Formula & Symmetry & Case & observed & Functional & Result \\
\hline
beta-GaSe & P63/mmc & W substituting for Ga, 1 in 16 & - & r2SCAN+D3(BJ) & cell parameter a 3.765 Å; unit cell dimension c 16.05 Å; average bond length at the dopant site (4 nearest neighbors) 2.442 Å; relative variation of the volume per atom 0.133 % \\
Co-Ni compound Co$_{3}$Ni$_{8}$ & C2/m, no. 12 & $\mathrm{Zn_{Co}}$ (next to 4 Co and 8 Ni), 11.1% Zn doping & - & r2SCAN meta-GGA & cell parameter a 7.854 Å; unit-cell parameter b 3.477 Å; unit cell dimension c 8.848 Å; average bond length at the dopant site (12 nearest neighbors) 2.495 Å; relative variation of the volume per atom 0.534 % \\
Sr$_{2}$Ba$_{2}$Sb$_{2}$O & I4/mmm, no. 139 & $\mathrm{Bi_{Sb}}$, 1/10 substitution & - & r2SCAN meta-GGA & cell parameter a 5.093 Å; unit cell dimension c 18.03 Å; average bond length at the dopant site (9 nearest neighbors) 3.600 Å; relative variation of the volume per atom 0.298 % \\
W2TiMoTe8 & P3m1 & Cr substituting for W (site 1 of 2), 1 in 6 & - & r2SCAN+rVV10 & cell parameter a 3.597 Å; unit cell dimension c 28.17 Å; average bond length at the dopant site (6 nearest neighbors) 2.696 Å; relative variation of the volume per atom 0.265 % \\
calcium rhodium platinum silicide Ca$_{2}$RhPt$_{3}$Si$_{4}$ & C222, no. 21 & - & - & r2SCAN meta-GGA & cell parameter a 5.798 Å; unit-cell parameter b 5.802 Å; unit cell dimension c 10.13 Å \\
Hf-Rh-Cu-Al compound HfRhCuAl & F$\bar{4}$3m, no. 216 & - & - & r2SCAN meta-GGA & cell parameter a 6.226 Å \\
hafnium zirconium platinum telluride HfZrPtTe$_{6}$ & P3m1, no. 156 & - & - & r2SCAN+D3(BJ) & cell parameter a 3.986 Å; unit cell dimension c 19.01 Å \\
Co4N & Pm-3m & - & a = 3.738 Å & DFT (PBEsol) & cell parameter a 3.670 Å \\
B8 AlP & - & $\mathrm{Cr_{Al}}$, 1/18 substitution & - & r2SCAN meta-GGA & cell parameter a 3.597 Å; unit cell dimension c 5.687 Å; average bond length at the dopant site (6 nearest neighbors) 2.505 Å; relative variation of the volume per atom -0.357 % \\
Ti2Ru3Ga & P-3m1 & - & - & r2SCAN meta-GGA & cell parameter a 4.304 Å; unit cell dimension c 10.52 Å; density 9.226 g/cc; average nearest-neighbour interatomic distance 2.591 Å; shortest interatomic distance 2.547 Å \\
strontium zirconium oxide SrZrO$_{3}$ & C2/c, no. 15 & - & SrZrO3 (Pnma): density 5.45 g/cm³ & HSE06 hybrid DFT & cell parameter a 11.17 Å; unit-cell parameter b 10.00 Å; unit cell dimension c 5.563 Å; density 4.859 g/cc; average nearest-neighbour interatomic distance 2.099 Å; conventional unit cell angle β 94.14 degrees \\
Au-Cu-Sn compound Au$_{2}$Cu$_{2}$Sn & I4mm, no. 107 & $\mathrm{Cd_{Au}}$ (10-fold site), 1/10 substitution & - & r2SCAN meta-GGA & cell parameter a 3.386 Å; unit cell dimension c 14.47 Å; average bond length at the dopant site (10 nearest neighbors) 2.816 Å; relative variation of the volume per atom 0.815 % \\